Crystal	Space group	Method	V/N [Å3/atom]	measured
inverse perovskite Ba$_3$GeO	Pnma, no. 62	r2SCAN+rVV10	30.5	-
C$_{14}$H$_{14}$Mn$_2$NO$_8$P	P$\bar{1}$, no. 2	r2SCAN+rVV10	10.9	-
MnPaSeS$_2$	P2$_1$/m, no. 11	r2SCAN	22.0	-
Ti2NiB2	P4/mbm	r2SCAN	10.3	-
Ti4WIr5	P4/mmm	r2SCAN	14.9	-
KTl3In2Br6	C2/m	r2SCAN+rVV10	35.5	-
Mn3I7Br	P3m1	r2SCAN+U+rVV10	33.4	-
Sr$_2$Au$_2$In	P4/mbm, no. 127	r2SCAN	27.8	-
C$_6$H$_{22}$BiCl$_6$N$_3$O	P$\bar{1}$, no. 2	r2SCAN+rVV10	10.8	volume 11.29 Å³/atom (296 K, diffraction)
C$_{24}$H$_{10}$F$_{10}$Hg	P$\bar{1}$, no. 2	r2SCAN+rVV10	10.7	volume 11.86 Å³/atom (293 K, diffraction)
YRhPO	P4/nmm	r2SCAN	15.6	-
Rb2UO2F4	C2/m	r2SCAN	18.1	-
Co$_{12}$Ge$_4$C	P4/mmm, no. 123	r2SCAN	11.2	-
Ba$_2$CaH$_6$	P$\bar{3}$m1, no. 164	r2SCAN	16.2	-
Sc3PdC4	Immm	r2SCAN	11.8	-
Cs$_2$AgSb	Cmcm, no. 63	r2SCAN+rVV10	40.8	-
IrB	P63/mmc	r2SCAN	10.4	-
HfZrMoNi	F$\bar{4}$3m, no. 216	r2SCAN	17.1	-
SrCa$_2$Ir	Pnma, no. 62	r2SCAN	30.4	-
CoVTe4	P2/m, monoclinic	r2SCAN+rVV10	24.4	-
Ag$_2$AuZn$_2$	C2/m, no. 12	r2SCAN	16.0	-
Ta$_4$Co$_4$Ir$_5$	I4/m, no. 87	r2SCAN	14.4	-
ErScO$_2$Se	P2$_1$/m, no. 11	r2SCAN	16.8	-
LaTiSbO$_6$	Pna2$_1$, no. 33	r2SCAN	12.6	-